We ran r2SCAN meta-GGA on SnZn2As3 (Cm) (Cm ordered phase) and found that its volume per atom is 24 Å³/atom.
We ran DFT (PBEsol) on CsAg2Br3 (Cmcm) and found that its density is 4.936 g/cc, its average nearest-neighbor distance is 2.824 Å, its lattice constant a is 10.45 Å, its lattice parameter b is 13.27 Å, its cell length c is 5.712 Å and its average of the 6 shortest interatomic distances from the Ag site is 2.756 Å.
When SrCaIr2O6 (C2/m) is calculated with SevenNet-0 (machine-learned potential), the VRH shear modulus G is 51.72 GPa, the VRH Young's modulus is 137.8 GPa, the Voigt-Reuss-Hill Poisson ratio ν_VRH is 0.332, the longitudinal wave velocity of the polycrystalline aggregate is 4.979 km/s, the polycrystalline transverse sound velocity is 2.494 km/s and the Debye temperature from elastic constants is 362.4 K.
We ran r2SCAN meta-GGA on Tl3AlNi6Y2 (C2/m) (biaxial ε_∥ = +3%, (100) plane) and found that its calculated bandgap energy is 0.0 eV.
We ran SevenNet-0 (machine-learned potential) on Zr5HfSe6 (P-62m) and found that its ΔH_f is -0.8 eV/atom.
When Pt2TiW (Cmmm) is calculated with DFT (PBEsol), the ΔH_f is -0.6 eV/atom.
We ran HSE12 on SrGe2Te3 (P-3m1) and found that its CBM effective mass is 0.21 m_e.
When TaMoReSe6 (Cm) (+1.5% shear strain between [001] and [010]) is calculated with HSE06+D3(BJ), the calculated bandgap energy is 1.0 eV.
We ran TASK on Zn3Hg2S4Te (R3m) and found that its 589 nm reflectivity is 22.43 %, its refractive index at 589 nm is 2.754, its k at 589 nm is 0.329, its refractive index at 193 nm is 2.402 and its k at 193 nm is 1.190.
When NiFeSe (P-3m1) is calculated with DFT-LDA, the magnetic moment is 1.0 μ_B/atom.
We ran ωB97X on PdNiMg2O6 (R3) and found that its calculated minimum direct band gap is 7.923 eV.
When Au2ScO4 (I41/a) is calculated with SevenNet-l3i5 (machine-learned potential), the volume per atom is 12 Å³/atom.
We ran HSE12 on InFe6Sb (P4/mmm) (biaxial ε_∥ = +2.4%, (001) plane) (remark: doubtful) and found that its volume per atom is 15 Å³/atom.
We ran DFT (PBEsol) on ZnGeF6 (P-31c) and found that its CBM effective mass is 0.50 m_e.
We ran MEAM (force field) on A15 PtV3 (biaxial ε_∥ = -1%, (001) plane) and found that its elastic strain energy is 2.859 meV/atom and its direction-averaged in-plane stress σ_ip (positive for tension) is -3.320 GPa.
When Sc4ZrS (C2/c) (at 0.5 GPa) is calculated with BEEF-vdW, the near-Fermi-level density of states (DOS, window half-width ≈ 0.4 eV) is 1.075 states/eV per atom.
When Cu2CdSiS3Se (Cm) is calculated with DFT (PBEsol), the calculated bandgap energy is 0.9 eV.
We ran sX-LDA on Sn2Ge5Te7 (R-3m) and found that its calculated minimum direct band gap is 0.310 eV.
When Ni2CoTi2Si4 (P-3m1) is calculated with DFT-LDA, the volume per atom is 13 Å³/atom.
When HgO (P3221) (+1% uniaxial deformation along [11-20]) is calculated with HSE06+D3, the volume per atom is 17 Å³/atom. As measured, unstrained HgO (Imm2) has a volume of 16.13 Å³/atom (diffraction).
We ran RPA@r²SCAN on TlInF6 (R-3) and found that its ΔH_f is -2.3 eV/atom.
We ran r2SCAN meta-GGA on ZnUBa2O6 (Fm-3m) (biaxial ε_∥ = +1.5%, (001) plane) and found that its softest optical mode frequency at q = 0 (negative if unstable) is -43.93 cm-1, its one-third of the trace of the high-frequency dielectric tensor is 4.487 and its long-wavelength refractive index n_∞ averaged over polarisation directions is 2.118.
When Ga4InP2As3 (Imm2) is calculated with v2-sregTM, the CBM effective mass is 0.07 m_e.
We ran MS1 on SnPb3Se2Te2 (P4/mmm) (-1.5% uniaxial deformation along [110]) and found that its elastic strain energy is 2.991 meV/atom and its applied uniaxial stress (σ > 0 for tension) is -2.050 GPa.
When CuAg4Cl5 (R3m) (biaxial ε_∥ = +2.4%, (0001) plane) is calculated with DFT (PBEsol) (remark: doubtful: the gap is so narrow that the bands may be inverted), the CBM effective mass is 0.22 m_e.
We ran r2SCAN meta-GGA on PbCl2F (I4/mmm) and found that its ΔH_f is -1.4 eV/atom.
When FeCuBr2I2 (P1) (+2% (010) biaxial strain, out-of-plane dimension fixed) is calculated with SCAN0, the magnetic moment is 0.0 μ_B/atom.
When B7N3P3As (Imm2) is calculated with PET-OMAD-S (machine-learned potential), the volume per atom is 9 Å³/atom.
We ran SCAN+rVV10 on PbFeTi (P63/mmc) (remark: not the ground state; doubtful: it includes the strain energy of another functional's geometry) and found that its ΔH_f is 0.1 eV/atom.
When SnReMo2S8 (Pm) is calculated with r²SCAN+D3(BJ), the density is 5.467 g/cc, the average nearest-neighbor distance is 2.419 Å, the lattice constant a is 6.591 Å, the lattice parameter b is 12.08 Å, the cell length c is 6.625 Å and the lattice angle β of the conventional cell is 119.8 deg.
We ran MACE-MPA-0 (machine-learned potential) on Re2U (P63/mmc) (+2% uniaxial deformation along [0001]) and found that its volume per atom is 18 Å³/atom. In experiments on unstrained Re2U (P63/mmc), the volume is 18.24 Å³/atom (diffraction).
When In2ZrSe3 (P21/m) (+1.2% biaxial strain in the (010) plane) is calculated with r²SCAN+rVV10, the lattice constant a is 8.250 Å, the lattice parameter b is 3.850 Å, the cell length c is 10.57 Å, the density is 5.570 g/cc, the average nearest-neighbor distance is 2.775 Å and the distance from indium to the closest atom in its first coordination shell is 2.950 Å.